crystal  space group  case  experiment  theory  remark  result
Ba2Bi2O5  P21/c  -  -  r2SCAN meta-GGA  -  mean atomic volume 18.8 Å^3/atom
WMoO6  -  ultrathin sheet, +0.8% biaxial strain in its plane  -  DFT-LDA  doubtful  electron affinity χ 6.82 eV
InAlSb2  R3m, No. 160  -  -  GGA-PBEsol  -  theoretical Eg (direct) 0.397 eV
beta-germanium nitride  P63/m, No. 176  -  Ge3N4 (Fd-3m): Vickers hardness 25 GPa (load 5 N)  PET-MAD-S 1.6 (machine-learned potential)  -  C44 71.70 GPa; Poisson's ratio from the Hill-averaged bulk and shear moduli 0.314; Vickers hardness (empirical model) 12.27 GPa; longitudinal sound velocity vl (polycrystalline) 7.529 km/s; transverse elastic wave velocity in the polycrystal 3.922 km/s; Debye temperature ΘD from the average sound velocity 566.0 K
Li4In2SbAs  P4/mmm, No. 123  -  -  revPBE  -  mean atomic volume 20.5 Å^3/atom
PdPt3Ge2Si2  Pm, No. 6  -  -  SevenNet-0 (machine-learned potential)  -  heat of formation -0.57 eV per atom
CaZrNi4Ge4  C2/m  +1% biaxial strain in the (100) plane  -  GGA-PBEsol  -  longest Ge bond length in the first coordination shell 2.461 Å; strain perpendicular to the (100) plane -1.138 %
L12 ScPd3  Pm-3m, No. 221  -  -  r2SCAN+rVV10  -  C44 93.49 GPa; Poisson's ratio from the Hill-averaged bulk and shear moduli 0.320; longitudinal sound velocity vl (polycrystalline) 5.167 km/s; transverse elastic wave velocity in the polycrystal 2.659 km/s; Debye temperature ΘD from the average sound velocity 354.8 K
cubic perovskite barium titanate  -  at 3 GPa  BaTiO3 (cubic perovskite, Pm-3m) at ambient pressure: bulk modulus 200 GPa  GGA-PBE  -  bulk elastic modulus 175 GPa
TiMo  Cmmm, No. 65  -0.8% uniaxial strain along [010]  -  PBEsol+SOC  -  DOS near EF (about ±0.2 eV) 1.234 states/eV per atom; mean Fermi velocity ⟨vF⟩ 4.342 10⁵ m/s
InAl  Pm-3m, No. 221  on the lattice of InSn  -  MACE-MPA-0 (machine-learned potential)  -  C11 11.47 GPa; C12 16.36 GPa; C44 -1.64 GPa
LaAgO2  R-3m, No. 166  -  -  GGA-PBEsol  -  lowest zone-center optical phonon frequency (negative if imaginary) 86.86 1/cm